1. rock-salt MgS in Fm-3m: PBEsol hole mass (harmonic mean over directions) 0.484 m_e
2. Sc2InBN4 in P2/m: PET-MAD-S 1.6 (machine-learned potential) shear modulus (Hill average) 58.83 GPa, Young's modulus (Hill average) 149.2 GPa, Poisson's ratio (Hill average) 0.268, longitudinal speed of sound in a polycrystal 6.511 km/s, transverse speed of sound in a polycrystal 3.664 km/s, elastic Debye temperature 518.0 K
3. HfZr3O8 in No. 38: PBE mean electron mass 0.86 m_e
4. MgBe3O4 in No. 121, -0.5% isotropic strain within the (100) plane: PBE0 computed smallest direct gap 8.488 eV
5. Li4OI2, free-standing 2D crystal, biaxial strain ε∥ = +2.25%: MS2 computed smallest direct gap 5.082 eV
6. WZrO5 in No. 6: PET-MAD-S 1.6 (machine-learned potential) (remark: without LO-TO splitting) top optical phonon 910 cm-1
7. CrCoO3 in No. 155: PET-OMat-S (machine-learned potential) bulk modulus 202 GPa
8. rh-In2O3, -2.4% isotropic strain within the (0001) plane: PBEsol volume 12.5 Å³/atom; vs expt.: unstrained In2O3 (R-3c): volume 12.61 Å³/atom (diffraction)
9. CoNiAl2 in Pm, -1.6% biaxial strain in the (001) plane: PET-OMat-S (machine-learned potential) energy relative to the unstrained cell 6.282 meV/atom, mean in-plane stress, positive in tension -5.291 GPa
10. Ba2TiPbO6 in Amm2, +1.2% biaxial strain in the (100) plane: PBEsol hole mass (harmonic mean over directions) 1.287 m_e, energy relative to the unstrained cell 1.799 meV/atom, mean in-plane stress, positive in tension 1.874 GPa
11. BaPbZr2O6 in Cm: LDA mean electron mass 0.62 m_e
12. AlScY6N8 in No. 12: PBEsol volume 13.2 Å³/atom